Simulation summary

Task: estimate the r2SCAN meta-GGA result for AuIn<sub>5</sub>S<sub>4</sub>Se<sub>4</sub> (No. 111).
Answer: electron band mass 0.14 mₑ

Q: What does r2SCAN meta-GGA give for GaH<sub>2</sub>K (No. 63)?
A: The electron band mass is 0.14 mₑ.

Task: estimate the HSE06 hybrid DFT result for Bi<sub>2</sub>KNbO<sub>6</sub> (No. 12).
Answer: density 6.583 g/cc, mean nearest-neighbour (NN) spacing 2.077 Å, unit-cell parameter a 12.71 Å, cell length b 5.636 Å, cell angle beta (conventional cell) 108.2 deg and average distance from the Bi site to its first coordination shell 2.503 Å

Task: estimate the r2SCAN meta-GGA result for zincblende HgTe.
Answer: direction-averaged lattice contribution to the thermal conductivity at 300 K 1.274 W m⁻¹ K⁻¹ and average lattice thermal conductivity of the isotopically pure crystal at 300 K 1.277 W m⁻¹ K⁻¹
In the lab, HgTe (F-43m) shows a thermal conductivity of 0.02 W/(cm K).

Q: What does r2SCAN meta-GGA give for perovskite KZnF3 (Pm-3m)?
A: The lowest optical phonon frequency at Γ (imaginary shown as negative) is 131.9 cm⁻¹, the direction-averaged lattice contribution to the thermal conductivity at 300 K is 3.287 W m⁻¹ K⁻¹ and the average lattice thermal conductivity of the isotopically pure crystal at 300 K is 3.298 W m⁻¹ K⁻¹.
Experimentally, it has a thermal conductivity of 5.5 W/(m K) (295 K).

Task: estimate the DFT (PBEsol) result for Au<sub>4</sub>La<sub>3</sub>Y<sub>3</sub>Zn<sub>2</sub> (No. 139).
Answer: incompressibility 74 GPa

Task: estimate the HSE06 hybrid DFT result for HfTi2Ru3 (P4/mmm).
Answer: mean density of states in a window of roughly ±0.2 eV centred on E<sub>F</sub> 0.162 states/eV per atom, G<sub>VRH</sub> 127.3 GPa, VRH Young's modulus 322.7 GPa, single-crystal elastic constant C11 473.3 GPa, single-crystal elastic constant C12 104.9 GPa and single-crystal elastic constant C13 112.4 GPa

Task: estimate the PET-OMAD-S (machine-learned potential) result for MgCd2Hg2Se5 (Imm2).
Answer: atomic volume 28.0 Å^3/atom

Q: What does HSEsol give for MgPtPdSi (F-43m)?
A: The lowest optical phonon frequency at Γ (imaginary shown as negative) is 95.00 cm⁻¹.

Q: What does DFT (PBEsol) give for AsCsS<sub>2</sub> (No. 166)?
A: The atomic volume is 24.9 Å^3/atom.

Q: What does AM05 give for Al<sub>4</sub>Ga<sub>2</sub>N<sub>5</sub>P (No. 156) (ε<sub>biax</sub> = +2.25% in the (11-20) plane, all other strains zero)?
A: The mean density of states in a window of roughly ±0.4 eV centred on E<sub>F</sub> is 0.065 states/eV per atom.

Q: What does r2SCAN meta-GGA give for Al<sub>2</sub>InN<sub>4</sub>Y (No. 82)?
A: The atomic volume is 13.2 Å^3/atom.

Task: estimate the HSE06 hybrid DFT result for Ga<sub>2</sub>LaPd<sub>2</sub>Y (No. 164).
Answer: mean density of states in a window of roughly ±0.2 eV centred on E<sub>F</sub> 0.631 states/eV per atom

Q: What does HSE06 hybrid DFT give for Cu<sub>5</sub>In (No. 12)?
A: The formation enthalpy is -0.02 eV atom⁻¹.

Task: estimate the vdW-DF3-opt2 result for BaF<sub>6</sub>Ni (No. 166).
Answer: atomic volume 13.5 Å^3/atom

Task: estimate the r2SCAN meta-GGA result for Al<sub>3</sub>CuSb<sub>2</sub>Te<sub>2</sub> (No. 115) (remark: doubtful).
Answer: electron band mass 0.21 mₑ

Q: What does revTPSS give for OSc<sub>3</sub>Zn (No. 176) (remark: doubtful: it includes the strain energy of another functional's geometry)?
A: The formation enthalpy is -1.34 eV atom⁻¹.

Task: estimate the HSE06 hybrid DFT result for LaIr2B2N (I4/mmm) (+0.8% uniaxial strain along [001]).
Answer: lowest optical phonon frequency at Γ (imaginary shown as negative) 103.0 cm⁻¹

Task: estimate the HSE06 hybrid DFT result for NbCu2Ag (P4/mmm).
Answer: lowest optical phonon frequency at Γ (imaginary shown as negative) 89.81 cm⁻¹

Q: What does r2SCAN meta-GGA give for Sc2ZrZn3 (P4/mmm)?
A: The mean density of states in a window of roughly ±0.2 eV centred on E<sub>F</sub> is 0.800 states/eV per atom, the ħω_p (directional average) is 3.127 eV, the bare in-plane plasma frequency ω<sub>p</sub>,ab is 3.399 eV, the Drude plasma energy ħω_p along the c axis is 2.497 eV, the directionally averaged resistivity–mean free path product is 17.71 10⁻¹⁶ Ω m² and the product of resistivity and electron mean free path in the ab plane is 15.59 10⁻¹⁶ Ω m².

Task: estimate the r2SCAN meta-GGA result for GaGeNa (No. 194).
Answer: directionally averaged hole effective mass (harmonic mean) 0.103 mₑ

Task: estimate the HSE06 hybrid DFT result for Ag<sub>2</sub>Al<sub>2</sub>O<sub>3</sub>S (No. 7).
Answer: highest Gamma-point phonon wavenumber of the calculated cell 901.1 cm⁻¹ and ΔH<sub>mix</sub> relative to AgAlO<sub>2</sub> (Pna21) and AgAlS<sub>2</sub> (Pna21) -4.133 meV per atom

Q: What does r2SCAN meta-GGA give for Al<sub>3</sub>Ga<sub>5</sub>P<sub>8</sub> (No. 156)?
A: The directionally averaged hole effective mass (harmonic mean) is 0.336 mₑ.

Task: estimate the r2SCAN+D4 result for CdMg<sub>2</sub>O<sub>4</sub>Zn (No. 160).
Answer: directionally averaged hole effective mass (harmonic mean) 1.166 mₑ